At the DFT (PBEsol) level, Ra2AsI (space group R-3m) shows an atomic volume of 44 A^3/atom.

At the r2SCAN meta-GGA level, In5Ga2P5As2 (space group R3m) (-0.75% (0001) biaxial strain) shows a minimum optical phonon frequency ω_min at the Γ point (imaginary modes negative) of 30.80 cm^-1.

According to PBE0, B1 MgSe (pressure: 4.5 GPa) has a calculated E_g of 3.5 eV. Experiment gives MgSe (zincblende, F-43m) at ambient pressure a band gap of 4.0 eV.

According to r2SCAN+D3(BJ), HfW2O8 (space group P-3m1) has a minimum optical phonon frequency ω_min at the Γ point (imaginary modes negative) of 29.46 cm^-1.

According to r2SCAN meta-GGA, RbK2TlBr4 (space group P2/m) has a D_calc of 3.786 g/cm^3, a mean nearest-neighbour (NN) spacing of 3.323 Å, an a of 8.192 Å, a b-axis length of 4.734 Å, a length of lattice vector c of 8.242 Å and a ∠(a, c) of the conventional cell of 109.3 °.

According to DFT (PBEsol), Pt2Au3 (space group R-3m) (+2% (0001) biaxial strain) has a minimum optical phonon frequency ω_min at the Γ point (imaginary modes negative) of 39.02 cm^-1.

At the LAK level, WCo (space group P4/mmm) shows a calculated E_g of 0.0 eV.

According to PBEsol+D3, zinc-blende CdTe (space group F-43m) (-0.8% uniaxial strain along [110]) has an atomic volume of 34 A^3/atom. Experimentally, unstrained CdTe (F-43m) has a volume of 34.01 Å³/atom (diffraction).

At the r2SCAN meta-GGA level, BeHgGeSe4 (space group I-4) (remark: without LO-TO splitting) shows a maximum zone-center phonon frequency (no LO-TO splitting) of 478 cm^-1.

At the PET-OMAD-S+D3(BJ) (machine-learned potential) level, In5P4Sb (space group Cm) (ε_[100] = +2%, uniaxial) shows a minimum optical phonon frequency ω_min at the Γ point (imaginary modes negative) of 40.64 cm^-1.

At the WC level, NaNO2 (space group Imm2) (remark: doubtful: it includes the strain energy of another functional's geometry) shows a formation energy of -0.9 eV atom⁻¹. In experiments on it, the formation enthalpy is -358.7 kJ/mol, or -0.9294 eV/atom (298 K).

According to DFT (PBEsol), Sc2Ru3Ir (space group R-3m) (lattice fixed to that of Sc2Fe3Ir) has a calculated E_g of 0.0 eV.

According to r2SCAN+SOC, TaRu5Si4 (space group P4/mmm) (+1.5% (110) biaxial strain) has a DOS near E_F (about ±0.2 eV) of 0.361 states/eV per atom and a direction-averaged in-plane stress σ_ip (positive for tension) of 5.163 GPa.

According to HISS, PdTeSe (space group P3m1) has a DOS near E_F (about ±0.2 eV) of 0.283 states/eV per atom and a ⟨v_F⟩ of 6.433 10⁵ m/s.

At the SevenNet-0 (machine-learned potential) level, CuHg2InSe4 (space group I-4) (+0.5% (001) biaxial strain) shows an atomic volume of 28 A^3/atom.

At the r2SCAN meta-GGA level, ScCo2Pb (space group Fm-3m) (remark: without LO-TO splitting) shows a maximum zone-center phonon frequency (no LO-TO splitting) of 239 cm^-1.

At the CHGNet 0.3.0+D3(BJ) (machine-learned potential) level, 3R-MoS2 (-0.8% (0001) biaxial strain) shows a strain-induced change in total energy of 1.911 meV/atom and a direction-averaged in-plane stress σ_ip (positive for tension) of -1.995 GPa.

According to r2SCAN meta-GGA, Nb2Co2GaSb (space group I-42d) has a directionally averaged hole effective mass (harmonic mean) of 0.570 m_e.

At the HSE06 hybrid DFT level, BaCu2Al (space group C2/m) (remark: doubtful: the k-mesh, or the interpolation on it, may be too coarse) shows a DOS near E_F (about ±0.4 eV) of 0.508 states/eV per atom.

According to PET-OMat-S (machine-learned potential), CaLaAgTe3 (space group P21/m) has an atomic volume of 32 A^3/atom.

At the r2SCAN+D3(BJ)-ATM level, ZnSiSe3 (space group R-3) (remark: doubtful: it includes the strain energy of another functional's geometry) shows a formation energy of -0.4 eV atom⁻¹.

According to r2SCAN meta-GGA, Rb2CdF2Br2 (space group I4/mmm) has an electron effective mass of 0.44 m_e.

According to DFT (PBEsol), Sr2ZnHg3Al4 (space group Amm2) has a compression modulus of 62 GPa.

According to N12, NbAs2 (space group C2/m) (+3% (100) biaxial strain) has a calculated E_g of 0.0 eV. When unstrained NbAs2 (C2/m) is measured, the band gap is 0 eV (a metal, no gap).